r2SCAN+U+rVV10 run on triclinic Cr₆O₁₁ [P1̄, No. 2] finished: cell volume per atom = 9.6 A^3/atom
r2SCAN+rVV10 run on monoclinic InSb₂Se₃ [C2/m, No. 12] finished: cell volume per atom = 29.6 A^3/atom
OFR2 run on Mn2Si [I4/mmm] finished: cell volume per atom = 10.4 A^3/atom
DFT (r2SCAN) run on tetragonal PbSiO₄ [I4̄, No. 82] finished: cell volume per atom = 17.9 A^3/atom
DFT (r2SCAN) run on monoclinic Na₂P₂S₆ [P2₁/m, No. 11] finished: cell volume per atom = 24.1 A^3/atom
r2SCAN+rVV10 run on trigonal SrBi₂O₆ [P3̄1m, No. 162] finished: cell volume per atom = 15.8 A^3/atom; vs experiment: volume 15.77 Å³/atom (diffraction)
DFT (r2SCAN) run on orthorhombic NiRh₅Zn₆ [Immm, No. 71] finished: cell volume per atom = 13.1 A^3/atom
DFT (r2SCAN) run on SrGaGe [P63/mmc] finished: cell volume per atom = 24.9 A^3/atom
DFT (r2SCAN) run on tetragonal zircon bismuth vanadate finished: cell volume per atom = 14.3 A^3/atom; vs experiment: volume 14.63 Å³/atom (diffraction)
DFT (r2SCAN) run on orthorhombic Sr₃Ni₂O₅ [Immm, No. 71] finished: cell volume per atom = 13.6 A^3/atom
DFT (r2SCAN) run on tetragonal Ti₂Zn₂In [P4/m, No. 83] finished: cell volume per atom = 16.7 A^3/atom
DFT (r2SCAN) run on Al2Se3 [Cc] finished: cell volume per atom = 25.2 A^3/atom; vs experiment: volume 24.63 Å³/atom (diffraction)